compound, space group, system, functional, remark, result, experiment
RhCu8, No. 139, "Pt_Cu center (next to 10 Cu and 2 Rh), sublattice concentration 1/24", TM, -, density of states within about 0.4 eV of the Fermi level 0.520 states/eV per atom, -
Hf4CN2, No. 119, "Cl_N center (site 1 of 2), sublattice concentration 1/10", r2SCAN, doubtful: two programs disagree under PBEsol, substitution energy 3.70 eV, -
YGa2AlN4, No. 25, "Va_Ga^{0} center, supercell of 32 atoms", PBEsol, -, net spin moment of the cell 3 μB; largest spin moment on one atom 0.493 μB, -
Ta2NbRu, No. 225, "Va_Ta^{0} center, vs. pure elements, 32 atoms/cell", SevenNet-l3i5 (machine-learned potential), -, formation energy 2.33 eV, -
HfZr5In6, Immm, "(001) surface, 6.6 Å film", r2SCAN, -, density of states within about 0.2 eV of the Fermi level 1.129 states/eV per atom, -
molybdenum mononitride, No. 159, "Pt_Mo center (site 1 of 2), sublattice concentration 1/24", optB88-vdW, doubtful: it includes the strain energy of another functional's geometry, substitution energy 4.10 eV, -
Mg2Mo4Ni5Rh, No. 139, -, PBEsol, -, formation energy -0.07 eV/atom, -
Zr2TiAl, Fm-3m, -, r2SCAN, -, lattice constant a 6.855 Å; density 5.306 g/cm³; mean distance to the nearest neighbour 2.968 Å; shortest distance between two atoms 2.968 Å, a = 6.842 Å